Simulation summary

Calculations on wurtzite BeTe [P63mc] with DFT-HSE06 yield a calculated min. direct gap of 3.55 eV, a calculated energy gap including spin-orbit interaction of 2.56 eV, a density of 5.08 g/cc and a decomposition energy (negative if stable) of 6 meV per atom. Measurements on BeTe (F-43m) find a smallest direct gap of 4.1 eV (298 K), a band gap of 2.8 eV and a density of 5.09 g/cm³.
With DFT-HSE06, we obtain for lead hafnate (PbHfO3) [R3c, no. 161] a calculated min. direct gap of 4.07 eV and a calculated energy gap including spin-orbit interaction of 3.78 eV. Measurements on PbHfO3 (perovskite, Pbam) find a band gap of 3.4 eV (optical measurement).
Calculations on Mg3ZnO4 [Pmma] with DFT-HSE06 yield a calculated min. direct gap of 5.42 eV, a density of 4.46 g/cc and a decomposition energy (negative if stable) of 31 meV per atom.
Calculations on SbO(AsO4) [P41212, no. 92] with DFT-r2SCAN yield a calculated min. direct gap of 2.55 eV.
With DFT-HSE06, we obtain for diindium pentatelluride (In2Te5) [I4/m, no. 87] a calculated min. direct gap of 1.57 eV and a calculated energy gap including spin-orbit interaction of 1.45 eV.
Calculations on LiCu3AlSbO6 [C2/c, no. 15] with DFT-HSE06 yield a calculated min. direct gap of 2.52 eV and a calculated energy gap including spin-orbit interaction of 2.50 eV.
With DFT-HSE06, we obtain for RbOH [Cmc21] a calculated min. direct gap of 5.32 eV and a calculated energy gap including spin-orbit interaction of 5.32 eV.
Calculations on lutetium pyrogermanate (Lu2Ge2O7) [C2/m, no. 12] with DFT-HSE06 yield a calculated min. direct gap of 5.74 eV, a calculated energy gap including spin-orbit interaction of 5.74 eV, a density of 6.71 g/cc and a decomposition energy (negative if stable) of -24 meV per atom.
Calculations on V2O5 [C2/m] with r²SCAN+D4 yield a calculated min. direct gap of 2.10 eV. In experiments on V2O5 (Pmmn), the smallest direct gap is 2.3 eV (powder, diffuse reflectance).
With DFT-HSE06, we obtain for Cs2GeTe3 [C2/m, no. 12] a calculated min. direct gap of 1.65 eV, a calculated energy gap including spin-orbit interaction of 1.49 eV, a density of 4.13 g/cc and a decomposition energy (negative if stable) of 0 meV per atom.
Calculations on natisite-type Na2TiGeO5 with DFT-HSE06 yield a calculated min. direct gap of 5.51 eV and a calculated energy gap including spin-orbit interaction of 5.33 eV.
Calculations on Na3ScF6 [P21/c] with DFT-HSE06 yield a calculated min. direct gap of 9.42 eV.
With DFT-HSE06, we obtain for ordered In0.5Al0.5P [P-4m2, no. 115] a calculated min. direct gap of 2.49 eV and a calculated energy gap including spin-orbit interaction of 2.20 eV. Experiment gives In0.5Al0.5P (alloy, F-43m) a smallest direct gap of 2.69 eV (film, 5 K). Experiment gives In0.5Al0.5P (zincblende random alloy, F-43m) a smallest direct gap of 2.6 eV (film, low-temperature optical absorption).
With r²SCAN0, we obtain for Cs3AsO3 [R-3c, no. 167] a calculated min. direct gap of 4.23 eV, a calculated energy gap including spin-orbit interaction of 4.15 eV, a density of 4.57 g/cc and a decomposition energy (negative if stable) of 66 meV per atom.
With DFT-HSE06, we obtain for YWN3 [C2/c] a calculated min. direct gap of 3.51 eV, a calculated energy gap including spin-orbit interaction of 3.33 eV, a density of 6.86 g/cc and a decomposition energy (negative if stable) of 24 meV per atom.
With DFT-HSE06, we obtain for CuBe2GaTe4 [I-42m, no. 121] a calculated min. direct gap of 2.34 eV.
With DFT-HSE06, we obtain for Lu3GeV8O24 [P1, no. 1] a calculated min. direct gap of 2.35 eV, a density of 5.59 g/cc and a decomposition energy (negative if stable) of 90 meV per atom.
With DFT-r2SCAN, we obtain for chalcopyrite copper aluminum disulfide a calculated min. direct gap of 2.28 eV. In the lab, it shows a band gap of 3.49 eV (chalcopyrite, 300 K, direct, electroreflectance).
Calculations on Si5As6O25 [R3, no. 146] with DFT-HSE06 yield a calculated min. direct gap of 4.68 eV.
With rev-vdW-DF2, we obtain for In2Ti3O7 [P21/m, no. 11] a calculated min. direct gap of 1.30 eV.
With DFT-HSE06, we obtain for Ca3Gd9Al13Si7O44N4 [C2] a calculated min. direct gap of 4.64 eV.
With DFT-HSE06, we obtain for Cs2MgBr2Cl2 [I4/mmm, no. 139] a calculated min. direct gap of 5.72 eV.
With DFT-HSE06, we obtain for NaNdGa4Se8 [Fddd, no. 70] (remark: 4f levels left out) a calculated min. direct gap of 2.39 eV.
With DFT-HSE06, we obtain for KSnP [P63mc] a calculated min. direct gap of 1.53 eV.